At the DFT-PBE level, Li2ZnSnSe4 (I-4, no. 82) (-1% biaxial strain in the (001) plane) shows a conduction-band effective mass of 0.25 m_e.
At the DFT-r2SCAN level, a nanosheet of TiSnSe4 (on the lattice of HfSnSe4) shows a calculated VBM–CBM gap of 0.00 eV.
According to AM05, BeSiCO (Amm2, no. 38) (remark: doubtful: it includes the strain energy of another functional's geometry) has an energy relative to the I212121 ordering of 79.80 meV atom⁻¹.
At the PET-OMat-S (machine-learned potential) level, WMoN2 (P63/mmc) shows an E_f of -0.34 eV per atom.
According to rev-vdW-DF2, PbWS2Se2 (P2/m, no. 10) (+0.8% uniaxial strain along [001]) has a unit-cell parameter a of 5.643 Å, a unit cell dimension b of 3.372 Å, a c-axis length of 7.336 Å, a calculated density of 7.367 g/cm3, an average nearest-neighbor distance of 2.527 Å and a shortest W nearest-neighbour distance of 2.420 Å.
At the PET-MAD-S 1.6 (machine-learned potential) level, Na2PtO3 (Fddd) (-1% biaxial strain in the (001) plane) shows a volume per atom of 10.9 Å³/atom. Experimentally, unstrained Na2PtO3 (Fddd) has a volume of 11.17 Å³/atom (diffraction).
At the TASK level, ordered GaP0.25As0.75 (P3m1, no. 156) (at 4.5 GPa) shows a calculated direct band gap of 1.697 eV. Measurements on GaP0.25As0.75 (alloy, F-43m) find a band gap of 1.72 eV (film, photoluminescence).
At the DFT-PBEsol level, CaMg2Bi2 (P-3m1, no. 164) (+3% uniaxial strain along [0001]) (remark: without LO-TO splitting) shows a maximum zone-center phonon frequency (no LO-TO splitting) of 228 cm-1.
At the PET-OMat-S (machine-learned potential) level, TlBiS2 (R-3m, no. 166) (-1.2% uniaxial strain along [11-20]) shows an energy relative to the unstrained structure of 0.623 meV atom⁻¹ and a longitudinal stress in uniaxial tension (+) or compression (−) of -0.604 GPa.
According to rev-vdW-DF2, Cd3H4O5 (P-3m1, no. 164) has a calculated density of 5.393 g/cm3, an average nearest-neighbor distance of 1.431 Å, a unit-cell parameter a of 3.483 Å, a c-axis length of 12.35 Å and a ⟨dNN⟩ (Cd site, 6-fold coordination) of 2.344 Å.
At the DFT-PBEsol level, ordered Cd0.5Zn0.5Se (R3m, no. 160) (+1% biaxial strain in the (0001) plane) shows a calculated VBM–CBM gap of 0.61 eV. When unstrained Cd0.5Zn0.5Se (alloy, F-43m) is measured, the band gap is 2.1 eV (experimental value quoted from Adachi's 2009 compilation).
According to DFT-PBE, BaCoFeAs2 (I-4m2, no. 119) has a volume per atom of 19.8 Å³/atom.
At the LDA (VWN) level, Na2LaYO4 (C2/m, no. 12) (-3% uniaxial strain along [100], other dimensions held) shows a calculated direct band gap of 4.087 eV.
At the DFT-PBEsol level, PtGa4 (Ccce) shows a calculated density of 8.894 g/cm3, an average nearest-neighbor distance of 2.570 Å, a unit-cell parameter a of 5.599 Å, a unit cell dimension b of 11.54 Å, a c-axis length of 5.478 Å and a ⟨dNN⟩ (Ga site, 4-fold coordination) of 2.632 Å.
According to rev-vdW-DF2, ZrO2 (P42/nmc) (-1% biaxial strain in the (001) plane) (remark: doubtful: the cell isn't fully relaxed) has a volume per atom of 11.3 Å³/atom. Measurements on unstrained ZrO2 (P42/nmc) find a volume of 11.16 Å³/atom (diffraction).
According to HSE06@PBE, a nanosheet of Sb2S3 (-0.8% uniaxial strain along a shortest lattice vector) has a valence band maximum below the vacuum level of 6.17 eV.
According to DFT-HSE06, a nanosheet of GeSe (-1.5% biaxial strain in its plane) has an EA of 3.19 eV.
At the GFN1-xTB (tight binding) level, B1 AgCl (+3% uniaxial strain along [001], other dimensions held) shows an energy relative to the unstrained structure of 5.681 meV atom⁻¹ and a longitudinal stress in uniaxial tension (+) or compression (−) of 2.608 GPa.
According to DFT-r2SCAN, CsCl-type YRh has a density of states within about 0.2 eV of the Fermi energy of 0.486 states/eV per atom.
At the PET-OMAD-S (machine-learned potential) level, orthorhombic SrCuO2 shows a volume per atom of 14.0 Å³/atom.
According to PET-MAD-S 1.6+D3(BJ) (machine-learned potential), TlGaSeTe (P-6m2, no. 187) has a volume per atom of 30.5 Å³/atom.
According to PBE0@PBE, CsRb5Au2Ge8 (Pmm2) (-1.6% biaxial strain in the (001) plane) (remark: doubtful: the step to a band edge, which was taken from another method's bands, may not hold here) has a calculated VBM–CBM gap of 1.95 eV.
At the PET-OMAD-S (machine-learned potential) level, thortveitite-type Y2Si2O7 (remark: without LO-TO splitting) shows a maximum zone-center phonon frequency (no LO-TO splitting) of 1053 cm-1.
According to DFT (LDA), Ge5Si6C5 (Cm, no. 8) (at 12 GPa) has a largest C–ligand distance in the first coordination shell of 2.143 Å and a volumetric change of -10.36 %.